Simulation summary

Within PBE+U, LiVF6 (space group P21/c) is found to have a volume per atom of 13.8 Å³/atom.
Within GGA-PBEsol, MgNiTe₂ (space group P4̄m2, No. 115) is found to have a volume per atom of 27.4 Å³/atom.
MgAgZnSi (space group F4̄3m, No. 216) was studied in SevenNet-l3i5 (machine-learned potential), where its volume per atom equals 16.9 Å³/atom.
Within PET-MAD-S 1.6 (machine-learned potential), LaGaO3 (space group Imma) (-0.75% biaxial strain in the (010) plane) is found to have a volume per atom of 11.7 Å³/atom. As measured, unstrained LaGaO3 (Pnma) has a volume of 11.78 Å³/atom (diffraction).